HSE06 gives monoclinic V<sub>12</sub>Ca<sub>3</sub>SrO<sub>32</sub> [C2/m] a formation energy of -2.65 eV per atom.

r2SCAN predicts that monoclinic Ca<sub>2</sub>LiGe<sub>2</sub> [C2/m] has a formation energy of -0.64 eV per atom.

r2SCAN predicts that trigonal Al<sub>4</sub>Fe<sub>3</sub>Mn<sub>2</sub> [P-3m1] has a formation energy of -0.23 eV per atom.

r2SCAN gives La7InNb24O72 [Cm] a formation energy of -3.05 eV per atom.

vdW-DF-cx predicts that orthorhombic Sb<sub>3</sub>AsS<sub>6</sub> [Pmc2<sub>1</sub>] has a formation energy of -0.27 eV per atom.

r2SCAN+rVV10 predicts that K3OBr [Pm-3m] has a formation energy of -1.52 eV per atom.

r2SCAN gives monoclinic ZnLiBO<sub>3</sub> [Cc] a formation energy of -2.24 eV per atom.

r2SCAN predicts that triclinic FeGe<sub>3</sub> [P-1] has a formation energy of 0.25 eV per atom.

r2SCAN gives monoclinic TaBa<sub>2</sub>Li<sub>3</sub>N<sub>4</sub> [C2/c] a formation energy of -1.03 eV per atom.

r2SCAN+rVV10 predicts that hexagonal TaSnS<sub>2</sub> [P6<sub>3</sub>/mmc] has a formation energy of -0.97 eV per atom.

r2SCAN predicts that Tb4Pb2C [I4/mmm] has a formation energy of -0.75 eV per atom.

r2SCAN0 gives Ca24Mg7CdO32 [Fmmm] a formation energy of -3.03 eV per atom.

r2SCAN predicts that tetragonal PdBi<sub>2</sub>O<sub>4</sub> [P4/ncc] has a formation energy of -1.10 eV per atom.

r2SCAN gives C11b molybdenum disilicide a formation energy of -0.47 eV per atom. In experiments on MoSi2 (I4/mmm), the formation enthalpy is -131 kJ/mol (298 K, thermochemical tables).

r2SCAN+rVV10 predicts that ZrAu2 [I4/mmm] has a formation energy of -0.64 eV per atom.

r2SCAN+rVV10 gives Te2SO7 [Pmn21] a formation energy of -1.27 eV per atom.

r2SCAN gives orthorhombic Pt<sub>2</sub>La<sub>3</sub>Ca [Pmc2<sub>1</sub>] a formation energy of -0.87 eV per atom.

r2SCAN predicts that hexagonal Al<sub>3</sub>Ta<sub>2</sub>Hf<sub>3</sub> [P6<sub>3</sub>/mcm] (no spin) has a formation energy of -0.38 eV per atom.

r2SCAN gives monoclinic tantalum dioxide [P2<sub>1</sub>/c] a formation energy of -2.85 eV per atom.

r2SCAN+rVV10 gives RbYCdS3 [Cmcm] a formation energy of -1.67 eV per atom.

r2SCAN+rVV10 predicts that CsCu2Sc3Te6 [C2/m] has a formation energy of -1.15 eV per atom.

r2SCAN+rVV10 gives rhombohedral PrTlTe<sub>2</sub> [R-3m] a formation energy of -1.26 eV per atom.

r2SCAN gives monoclinic WLaBO<sub>6</sub> [P2<sub>1</sub>] a formation energy of -2.91 eV per atom.

r2SCAN+rVV10 predicts that orthorhombic AgHoSe<sub>2</sub> [P2<sub>1</sub>2<sub>1</sub>2<sub>1</sub>] has a formation energy of -1.42 eV per atom.

r2SCAN predicts that CuCr2S4 [Fd-3m] has a formation energy of -0.89 eV per atom.

HSE06 predicts that pyrochlore La2Hf2O7 [Fd-3m] has a formation energy of -3.69 eV per atom.

r2SCAN gives tetragonal Al<sub>5</sub>FeMn<sub>4</sub> [P4/m] a formation energy of -0.31 eV per atom.

r2SCAN+rVV10 predicts that monoclinic ZnAg<sub>2</sub>GeTe<sub>3</sub>S [Cm] has a formation energy of -0.21 eV per atom.

r2SCAN gives hexagonal GaHf<sub>2</sub>N [P6<sub>3</sub>/mmc] a formation energy of -1.22 eV per atom.

r2SCAN predicts that cubic InRhSb [F-43m] has a formation energy of -0.43 eV per atom.

r2SCAN gives half-Heusler RuNbSb a formation energy of -0.53 eV per atom.

r2SCAN gives orthorhombic CuLaBaSe<sub>3</sub> [Pnma] a formation energy of -1.88 eV per atom.